When Ge3Hf3N8 (P-6) is calculated with DFT-LDA, the calculated largest eigenvalue gap in the neighborhood of the Fermi level is 1.432 eV and the calculated electronic gap between occupied and empty levels is 1.432 eV.
When ordered In0.6Ga0.2Al0.2P (Imm2) is calculated with DFT (PBEsol), the lattice parameter a is 4.031 Å, the lattice parameter b is 4.031 Å, the c-axis length is 28.57 Å, the theoretical density is 4.263 g/cm³, the ⟨dNN⟩ is 2.444 Å and the smallest interatomic separation is 2.389 Å.
When neutral thorium on the cobalt site in CoThSi3 (I4mm) (25-atom cell, chemical potentials of the pure elements) is calculated with r2SCAN meta-GGA, the defect formation energy is 7.43 eV.
When Ga substituting for Zn (next to 4 S) in Zn5S3Se2 (I-4m2) (1 in 25) is calculated with DFT (PBEsol) (remark: doubtful: the moment doesn't fit the electron count, so bands are partly filled on this k-mesh), the cell spin magnetic moment is 0.750 μ_B and the maximum spin magnetic moment on a single atom is 0.148 μ_B.
We ran DFT (PBE) on Mg3PbSn2Se6 (C2/m) (remark: doubtful) and found that its total (electronic + ionic) dielectric constant is 69.5.
We ran DFT (PBEsol) on In3Al3Sb4As2 (Cm) and found that its mean atomic volume is 29.5 A^3/atom.
When MoTaS2Se2 (P-6m2) is calculated with PBE+D3(BJ), the lattice parameter a is 3.289 Å and the c-axis length is 12.28 Å.
We ran r2SCAN meta-GGA on the (110) facet of rock salt cerium monosulfide (16.1 Å slab) and found that its surface energy is 1.33 J/m^2.
When a free-standing 2D crystal of InSbSeTe2 (R3m) (number of layers: 1) is calculated with revPBE+D3 (remark: doubtful), the ionization energy is 5.23 eV.
We ran DFT (PBEsol) on Nd3InN (Pm-3m) and found that its total magnetic moment per atom is 2.13 μB per atom.
In experiments on Co2B (I4/mcm), the ordered moment is 0.8 μB (tetragonal CuAl2-type, for Co). When Co2B (dicobalt boride) (I4/mcm) is calculated with DFT (PBEsol), the mean density of states in a window of roughly ±0.2 eV centred on EF is 1.040 states/eV per atom, the spin polarization near EF is -51.81 % and the maximum spin magnetic moment on a single atom is 1.052 μ_B.
We ran PBE0 on the (11-20) surface of Ga2Al2SbAs3 (R3m) (10.4 Å film) and found that its ionization energy is 5.62 eV.
We ran r2SCAN meta-GGA on the (110) surface of LaSO (Cmce) (5.4 Å film) and found that its surface energy is 0.96 J/m^2.
We ran PET-OMat-S (machine-learned potential) on the (110) facet of CuAl (P4/mmm) (7.9 Å slab) and found that its surface energy is 1.17 J/m^2.
When MoO3 (Pnma) is measured, the electron affinity is 6.4 eV. When a free-standing 2D crystal of molybdic oxide-II (P2_1/m) (3 layers thick) is calculated with HSEsol, the E_vac − E_CBM is 6.43 eV.
We ran DFT (PBEsol) on Y3ScGaInN6 (Cm) and found that its hole effective mass mh* harmonically averaged over directions is 0.393 mₑ.
When the (100) facet of Al2NiPt (Pmn2_1) (6.2 Å slab) is calculated with PET-OMat-S (machine-learned potential), the surface energy is 1.56 J/m^2.
We ran rev-vdW-DF2 on a free-standing 2D crystal of ordered MoSe0.5S1.5 (Cm) (number of layers: 1) and found that its ionization energy is 5.93 eV.
When nitrogen-site carbon (site 6 of 8) in ordered Ge1.5Si1.5N4 (Pm) (1 in every 16 substituted) is calculated with DFT (PBEsol), the cell spin magnetic moment is 1 μ_B and the maximum spin magnetic moment on a single atom is 0.345 μ_B.
When tellurium-site selenium (site 2 of 4) in ordered W0.25Mo0.75Te2 (P-6m2) (1 in every 24 substituted) is calculated with rev-vdW-DF2 (remark: doubtful: it includes the strain energy of another functional's geometry), the energy of substitution is -0.61 eV.
We ran DFT-LDA on a free-standing 2D crystal of ordered W0.5Mo0.5STe (Cm) (2 layers thick) (remark: doubtful) and found that its E_vac − E_CBM is 5.93 eV.
We ran r2SCAN+rVV10 on the (110) surface of HfCoSi (F-43m) (4.1 Å film) and found that its total magnetic moment per atom is 0.08 μB per atom.
We ran PW91 on the (110) facet of Al2RhRu (P4/mmm) (4.2 Å slab) and found that its mean density of states in a window of roughly ±0.2 eV centred on EF is 0.966 states/eV per atom.
When a sheet of TiSSe (R3m) (2 layers) is calculated with PBE+D3(BJ), the cleaving energy is 0.49 J/m^2.
When oxygen-site phosphorus (site 3 of 4) in ScLuSi2O7 (C2) (1 in every 21 substituted) is calculated with r2SCAN+rVV10 (remark: doubtful: it includes the strain energy of another functional's geometry), the energy of substitution is 7.56 eV.
When the (010) facet of HfGeN2O (Cc) (9.3 Å slab) is calculated with DFT (PBE), the ⟨dNN⟩ is 1.825 Å, the z_max − z_min of the slab's atomic positions is 8.874 Å and the smallest interatomic separation is 1.759 Å.
When the (11-20) facet of ordered AlP0.6As0.4 (R3m) (5.9 Å slab) is calculated with r2SCAN meta-GGA, the E_vac − E_CBM is 5.13 eV.
When the (100) surface of LiCoAs (P4/nmm) (5.6 Å film) is calculated with MACE-MPA-0 (machine-learned potential), the surface energy is 1.09 J/m^2.
We ran MS2 on neutral interstitial cobalt in Al6CoRu3 (P3m1) (30-site supercell) and found that its mean density of states in a window of roughly ±0.4 eV centred on EF is 0.511 states/eV per atom.
We ran MACE-MPA-0 (machine-learned potential) on NaBaPbReO6 (F-43m) and found that its Γ-point frequency of the computational cell's topmost phonon branch is 801.6 cm^-1.
We ran DFT (PBE) on silicon-site aluminum (site 1 of 2) in ScSi2TaO8 (I-4m2) (x_Al = 16.7%) and found that its lattice parameter a is 6.559 Å, its c-axis length is 6.014 Å, its average nearest-neighbor distance at the 4-coordinate dopant site is 1.740 Å and its atomic volume change ΔΩ/Ω0 is 1.239 %.
When Li3Na3Cl4Br2 (C2/m) is calculated with DFT-LDA, the mean atomic volume is 19.4 A^3/atom.